{"formula": "L12 ScAl3", "sg": "Pm-3m", "xc": "PET-OMat (a learned potential that was trained on PBE), at its own relaxed structure and not DFT's", "ΔH_f [eV atom⁻¹]": -0.45, "experimental value": "formation enthalpy -174 kJ/mol (L12 ordered cubic, 300 K)"}